Q: What does PBE give for YFe3 (R-3m, no. 166) (-1.6% biaxial strain in the (0001) plane)?
A: The magnetic moment per atom is 1.3 μB/atom.
In experiments on unstrained YFe3 (R-3m), the net moment is 1.22 μB/atom (at a low temperature).